Calculated properties

TiBiS2 in P-6m2 / r2SCAN (remark: without LO-TO splitting) / top zone-centre optical mode: 390 cm^-1
LaScS3 in Cmcm / PBEsol (remark: without LO-TO splitting) / top zone-centre optical mode: 358 cm^-1
orthorhombic ScPt in Cmcm / SevenNet-l3i5 (machine-learned potential) (remark: without LO-TO splitting) / top zone-centre optical mode: 206 cm^-1
Sn4PbSe5 in I4/m, at 4 GPa / MACE-MPA-0 (machine-learned potential) (remark: without LO-TO splitting) / top zone-centre optical mode: 146 cm^-1
hexagonal Mo3Ru2Ni in P-6m2 / SevenNet-0 (machine-learned potential) (remark: without LO-TO splitting) / top zone-centre optical mode: 219 cm^-1
HfPdCuGe2 in I-4m2 / PBEsol (remark: without LO-TO splitting) / top zone-centre optical mode: 322 cm^-1
tetragonal AlNiCu in P4mm / PBEsol (remark: without LO-TO splitting) / top zone-centre optical mode: 334 cm^-1
Na2AgAuS2 in P-6m2 / r2SCAN (remark: without LO-TO splitting) / top zone-centre optical mode: 223 cm^-1
rhombohedral ordered In0.4Sc0.4Al0.2N in R3m, in the Y2Sc2AlN5 lattice / PBEsol (remark: without LO-TO splitting) / top zone-centre optical mode: 615 cm^-1
GaAl3N3As in Cm, at 4 GPa / PBEsol (remark: without LO-TO splitting) / top zone-centre optical mode: 654 cm^-1
orthorhombic Mg2Ge in Pnma / r2SCAN (remark: without LO-TO splitting) / top zone-centre optical mode: 302 cm^-1
rock-salt BaO in Fm-3m / r2SCAN (remark: without LO-TO splitting) / top zone-centre optical mode: 104 cm^-1 [measured: highest zone-centre phonon 146 cm⁻¹ (infrared TO mode)]
tetragonal NbAs in P4/nmm / PET-MAD-S 1.6 (machine-learned potential) (remark: without LO-TO splitting) / top zone-centre optical mode: 216 cm^-1 [measured: NbAs (body-centred tetragonal, non-centrosymmetric (C4v), I41md): highest zone-centre phonon 275 cm⁻¹ (single crystal, 300 K, Raman spectroscopy)]
rhombohedral SrI2 in R-3m / HSE06+D3 (remark: without LO-TO splitting) / top zone-centre optical mode: 133 cm^-1
Ta2Co in I4/mcm / HSE06 (remark: without LO-TO splitting) / top zone-centre optical mode: 329 cm^-1
Lu2AgSn in Fm-3m / PET-OMat-S (machine-learned potential) (remark: without LO-TO splitting) / top zone-centre optical mode: 128 cm^-1
cubic LiCo2Si in Fm-3m / PBEsol (remark: without LO-TO splitting) / top zone-centre optical mode: 554 cm^-1
Ag2ZnIn2Se4S in Cm / r2SCAN (remark: without LO-TO splitting) / top zone-centre optical mode: 328 cm^-1
orthorhombic MgSnO3 in Pnma, in the CdSnO3 lattice / r2SCAN (remark: without LO-TO splitting) / top zone-centre optical mode: 617 cm^-1
tetragonal Ba3Tl2O5Se in P4/mmm / r2SCAN (remark: without LO-TO splitting) / top zone-centre optical mode: 587 cm^-1
Mg2Zn3O5 in Cm / HSE06 (remark: without LO-TO splitting) / top zone-centre optical mode: 600 cm^-1
rhombohedral CsMgZnBO3Br2 in R3 / HSE06 (remark: without LO-TO splitting) / top zone-centre optical mode: 1272 cm^-1
rhombohedral AgNaSn2Cl6 in R3 / SevenNet-0 (machine-learned potential) (remark: without LO-TO splitting) / top zone-centre optical mode: 256 cm^-1
tetragonal Ba2Lu2O5 in P4/mmm / PBEsol (remark: without LO-TO splitting) / top zone-centre optical mode: 723 cm^-1